{"compound": "MnP-type cobalt monoarsenide", "system": "biaxially strained by +3% in the (001) plane", "method": "SevenNet-l3i5 (machine-learned potential)", "volume [Å³ per atom]": 13.7, "measured": "unstrained CoAs (Pnma): volume = 13.52 Å³/atom (diffraction)"}
{"compound": "SrZrN₂", "space_group": "R3̄m, No. 166", "system": "biaxially strained by -0.8% in the (0001) plane", "method": "BLYP", "volume [Å³ per atom]": 15.1}
{"compound": "TaMo₃S₂Te₆", "space_group": "P6̄m2, No. 187", "method": "r2SCAN+rVV10", "remark": "doubtful: it includes the strain energy of another functional's geometry", "formation energy [eV per atom]": -0.43}
{"compound": "SrPbHf₂O₆", "space_group": "Amm2, No. 38", "method": "SevenNet-0 (machine-learned potential)", "lowest optical phonon at the zone centre (negative if imaginary) [cm⁻¹]": 51.41}
{"compound": "1T-hafnium(IV) selenide", "space_group": "P3̄m1, No. 164", "method": "LDA", "lowest optical phonon at the zone centre (negative if imaginary) [cm⁻¹]": 92.95}
{"compound": "Al4Te2SeS", "space_group": "P3m1", "system": "on the lattice of Ga4Te2SeS", "method": "HSE06@PBE", "calculated smallest direct gap [eV]": 1.683}
{"compound": "Al3B2As3Sb2", "space_group": "R3m", "system": "at 4 GPa", "method": "PBE", "lattice constant a [Å]": 3.852, "lattice constant c [Å]": 48.38, "density [g/cm³]": 4.574, "mean distance to the nearest neighbour [Å]": 2.313}
{"compound": "Nb₂Cr₂CN", "space_group": "P4mm, No. 99", "method": "PET-OMat-S (machine-learned potential)", "elastic constant C44 [GPa]": 109.5, "Poisson's ratio (Hill average)": 0.272, "longitudinal speed of sound in a polycrystal [km/s]": 7.578, "transverse speed of sound in a polycrystal [km/s]": 4.243, "elastic Debye temperature [K]": 621.5}
{"compound": "WMoS₆", "space_group": "P4/mmm, No. 123", "method": "PET-MAD-S 1.6 (machine-learned potential)", "lowest optical phonon at the zone centre (negative if imaginary) [cm⁻¹]": -29.81}
{"compound": "Zn₂Cr₂SiO₇", "space_group": "P4̄2₁m, No. 113", "method": "PBE+U", "formation energy [eV per atom]": -2.10}
{"compound": "LuNi5", "space_group": "P6/mmm", "method": "RPBE", "magnetic moment [μB per atom]": 0.28}
{"compound": "TiCoCu₂", "space_group": "Pmmm, No. 47", "system": "ε_[100] = -0.75%, uniaxial", "method": "MACE-MPA-0 (machine-learned potential)", "energy relative to the unstrained cell [meV/atom]": 0.224, "uniaxial stress, positive in tension [GPa]": -0.762}
{"compound": "Ru2Ir2Cu3Al7", "space_group": "P4mm", "system": "-1.2% biaxial strain in the (100) plane", "method": "PBE", "volume [Å³ per atom]": 13.3}
{"compound": "β-germanium(IV) nitride", "system": "biaxially strained by -1% in the (0001) plane", "method": "BLYP", "electron effective mass [electron masses]": 0.24}
{"compound": "RbPbI₂Br", "space_group": "Pmmm, No. 47", "system": "P = 2 GPa", "method": "LDA", "volume [Å³ per atom]": 37.2}
{"compound": "ZnGeSi₂N₄", "space_group": "I4̄, No. 82", "system": "P = 6 GPa", "method": "MACE-MPA-0 (machine-learned potential)", "volume [Å³ per atom]": 11.2}
{"compound": "Mg₂Sn₂S₃Se", "space_group": "Pm, No. 6", "method": "PBEsol", "formation energy [eV per atom]": -0.88}
{"compound": "Cd₄HgTe₅", "space_group": "P3m1, No. 156", "method": "PET-MAD-S 1.6 (machine-learned potential)", "volume [Å³ per atom]": 35.3}
{"compound": "Nb4C3Hf", "space_group": "P63/mmc", "system": "-1.5% biaxial strain in the (0001) plane", "method": "PET-OMAD-S (machine-learned potential)", "volume [Å³ per atom]": 13.2}
{"compound": "WN₂ (tungsten dinitride)", "space_group": "P6̄m2, No. 187", "system": "ε_[11̄00] = +1%, uniaxial", "method": "PBEsol", "remark": "without LO-TO splitting", "highest zone-center phonon [cm⁻¹]": 1088}
{"compound": "Ni3Cu3InSn", "space_group": "Pmm2", "method": "AM05", "density of states within about 0.2 eV of the Fermi level [states/eV per atom]": 0.799, "largest spin moment on one atom [μB]": 0.000}
{"compound": "InGaZnO₄ (indium gallium zinc oxide)", "space_group": "R3m, No. 160", "system": "ε_[0001] = -3%, uniaxial", "method": "PBEsol", "calculated band gap [eV]": 1.25, "measured": "unstrained InGaZnO4 (R-3m): band gap = 3.27 eV (powder, optical gap)"}
{"compound": "VPt₃S₈", "space_group": "P2/m, No. 10", "system": "using the VPt₃Se₈ cell parameters", "method": "PBE+D3(BJ)", "calculated band gap [eV]": 0.00}
{"compound": "KGe₃P₃", "space_group": "Pmc2₁, No. 26", "system": "biaxially strained by +2.4% in the (001) plane", "method": "BLYP+D3", "calculated smallest direct gap [eV]": 1.143}